Simulation summary

| compound | space group | system | theory | remark | result | lab value |
|---|---|---|---|---|---|---|
| ZnHg4Se4Te | I-4m2 | - | PBEsol | - | formation enthalpy -0.3 eV per atom | - |
| NbRuAl | Cmcm | on the lattice of ZrRuAl | PBEsol | - | electronic density of states near the Fermi level (within about 0.2 eV) 0.584 states/eV per atom; ħω_p (directional average) 3.968 eV; direction-averaged ρλ 14.42 10⁻¹⁶ Ω m² | - |
| In6Se3S | Pm | - | PET-OMAD-S (machine-learned potential) | - | bulk elastic modulus 41 GPa | - |
| trigonal CaO6PbS | P312, trigonal | - | r2SCAN+rVV10 | doubtful | mh* (harmonic average over directions) 4.521 m₀ | - |
| SrRuCoAs2 | I-4m2 | - | MACE-MPA-0 (machine-learned potential) | - | Hill-averaged shear modulus GH 33.44 GPa; Young's modulus E in the Hill approximation 87.80 GPa; second-order elastic constant C11 149.9 GPa; second-order elastic constant C12 56.29 GPa; second-order elastic constant C13 59.62 GPa; second-order elastic constant C33 82.98 GPa | - |
| tetragonal As4SiSnZn2 | I-42m, tetragonal | - | HISS | - | V/N 23 A^3/atom | - |
| A15 IrMo3 | - | uniaxial strain ε = +2% along [111] | PET-OMat-S (machine-learned potential) | - | E_strained − E_unstrained 3.500 meV per atom; longitudinal stress in uniaxial tension (+) or compression (−) 3.555 GPa | - |
| SrP | P-6m2 | - | PBEsol | - | V/N 28 A^3/atom | SrP (P-62m): volume 28.14 Å³/atom (diffraction) |
| cubic Li3Tl | Fm-3m, cubic | at a pressure of 1.5 GPa | SOGGA | - | electronic density of states near the Fermi level (within about 0.2 eV) 0.365 states/eV per atom; mean magnitude of the group velocity on the Fermi surface 8.896 10⁵ m/s | - |
| Pb5SSe3Te | I4mm | -1.5% uniaxial strain along [001] | PET-OMat-S (machine-learned potential) | - | V/N 31 A^3/atom | - |
| hexagonal Ag6InSn | P-6m2, hexagonal | - | PBEsol | - | lowest zone-centre optic mode frequency (negative when imaginary) 66.34 cm^-1; phonon resistivity ρph perpendicular to c at room temperature 8.299 μΩ-cm; phonon-limited resistivity along the c axis at room temperature 6.878 μΩ-cm; λep 0.319; average distance an electron travels between collisions at room temperature 14.78 nm | - |
| CaRu2BGe2 | P4/mmm | - | r2SCAN | - | electronic density of states near the Fermi level (within about 0.2 eV) 0.331 states/eV per atom; ħω_p (directional average) 3.769 eV; unscreened plasma energy in the basal plane 3.698 eV; ħω_p,c 3.908 eV; direction-averaged ρλ 18.09 10⁻¹⁶ Ω m²; (ρλ)_ab 18.82 10⁻¹⁶ Ω m² | - |